{"formula": "FrHO", "sg": "Cmc21, #36", "xc": "DFT-PBEsol", "ε(0)": 14}
{"formula": "Sn2S3Se", "sg": "Ima2", "case": "-3% biaxial strain in the (001) plane, other dimensions held", "xc": "LDA+SOC", "computed minimum direct band gap [eV]": 0.434}
{"formula": "HgSiF6", "sg": "R-3, #148", "xc": "hybrid DFT (HSE06)", "remark": "without LO-TO splitting", "top zone-centre optical mode [cm⁻¹]": 694}
{"formula": "MgZnO2", "sg": "P3m1, #156", "case": "+4.5% uniaxial strain along [0001]", "xc": "DFT-PBEsol", "volume per atom [Å³/atom]": 12}
{"formula": "MgTaCo2", "sg": "P4/mmm, #123", "xc": "DFT-PBEsol", "net magnetic moment μ [Bohr magnetons per atom]": 0.2}
{"formula": "HfZr2TiO8", "sg": "P-42m, #111", "case": "+1% biaxial strain in the (100) plane", "xc": "optPBE-vdW", "total energy per atom referenced to zero strain [meV atom⁻¹]": 2.543, "average in-plane stress (tensile positive) [GPa]": 3.888}
{"formula": "Ca2SnO4", "sg": "Pbam", "xc": "vdW-DF3-opt1", "volume per atom [Å³/atom]": 13, "measured": "volume = 13.02 Å³/atom (diffraction)"}
{"formula": "Al5P4Sb", "sg": "Imm2", "xc": "DFT (r2SCAN)", "hole conductivity effective mass (directional harmonic mean) [m₀]": 0.348}
{"formula": "MnInSn", "sg": "Pmmm, #47", "xc": "DFT (LDA)", "remark": "doubtful: it includes the strain energy of another functional's geometry", "E_form [eV atom⁻¹]": 0.2}
{"formula": "SrCaIr2Fe2Si4", "sg": "C222", "case": "on the lattice of SrCaIr2Fe2Ge4", "xc": "DFT-PBEsol", "average DOS within approximately ±0.2 eV of the Fermi level [states/eV per atom]": 0.647}
{"formula": "HgZnSe2", "sg": "Pna21, #33", "xc": "DFT (LDA)", "volume per atom [Å³/atom]": 25}
{"formula": "3R-WS2", "sg": "R3m, #160", "case": "+3.6% shear strain between [11-20] and [1-100]", "xc": "PET-OMat-S+D3(BJ) (machine-learned potential)", "remark": "without LO-TO splitting", "top zone-centre optical mode [cm⁻¹]": 425, "measured": "WS2 (P63/mmc): highest zone-centre phonon = 438 cm⁻¹ (at 300 K, by infrared reflectance, on a pressed pellet)"}
{"formula": "B1 BaS", "xc": "DFT (r2SCAN)", "maximum zone-centre vibrational frequency of the computational cell [cm⁻¹]": 177.3}
{"formula": "Ca3YAu4Li4", "sg": "Cm, #8", "xc": "r2SCAN+SOC", "volume per atom [Å³/atom]": 21}
{"formula": "Mg4RhAu", "sg": "P4/mmm, #123", "xc": "HSE12s", "lowest zone-center optical phonon frequency (negative if imaginary) [cm⁻¹]": 52.87}
{"formula": "CaS3", "sg": "P-421m", "xc": "hybrid DFT (HSE06)", "electron band mass [m₀]": 0.50}
{"formula": "Mg3CdHg2S6", "sg": "C2/m", "xc": "DFT-PBEsol", "remark": "doubtful", "hole conductivity effective mass (directional harmonic mean) [m₀]": 0.997}
{"formula": "ScIr2Pb", "sg": "Fm-3m, #225", "xc": "DFT (r2SCAN)", "volume per atom [Å³/atom]": 18}
{"formula": "Na2CoSnI6", "sg": "R3", "xc": "MACE-MPA-0 (machine-learned potential)", "elastic stiffness constant C44 [GPa]": 7.13, "Voigt-Reuss-Hill Poisson ratio ν_VRH": 0.328, "vL (polycrystal) [km/s]": 2.483, "S-wave velocity of the polycrystalline material [km/s]": 1.255, "θD from the mean sound velocity [K]": 126.1}
{"formula": "TaFe4Pd", "sg": "F-43m, #216", "xc": "vdW-DF-cx", "remark": "doubtful: it includes the strain energy of another functional's geometry", "E_form [eV atom⁻¹]": -0.1}
{"formula": "TiHf2Nb3C3", "sg": "R3, #146", "xc": "MACE-MPA-0 (machine-learned potential)", "remark": "doubtful: the cell is unstable against strain in DFT", "elastic stiffness constant C44 [GPa]": 37.79, "Voigt-Reuss-Hill Poisson ratio ν_VRH": 0.306, "vL (polycrystal) [km/s]": 5.111, "S-wave velocity of the polycrystalline material [km/s]": 2.702, "θD from the mean sound velocity [K]": 366.8}
{"formula": "Nb4AuZnC2", "sg": "P-6m2", "xc": "PET-MAD-S 1.6 (machine-learned potential)", "E_form [eV atom⁻¹]": -0.5}
{"formula": "Si7Ge", "sg": "P-43m", "xc": "DFT-PBEsol", "maximum zone-centre vibrational frequency of the computational cell [cm⁻¹]": 496.9, "ΔH_mix from the Fd-3m end members Ge and Si [meV atom⁻¹]": 4.821}
{"formula": "TiInSb", "sg": "P4/nmm", "xc": "PBEsol+DMFT", "largest local d moment surviving at long times in the paramagnet [μ_B]": 0.357, "largest instantaneous d-shell magnetic moment [μ_B]": 1.694, "quasiparticle mass enhancement 1/Z": 1.274}